DFT results

As2 Ba1 O8 V1 (C2/m, no. 12) (+0.5% (001) biaxial strain) was studied in r²SCAN, where its volume equals 14.5 Å³/atom. When unstrained As2 Ba1 O8 V1 (P21/c) is measured, the volume is 13.99 Å³/atom (diffraction).

Ti2Pt6B (Fm-3m) was studied in GAM, where its volume equals 14.9 Å³/atom.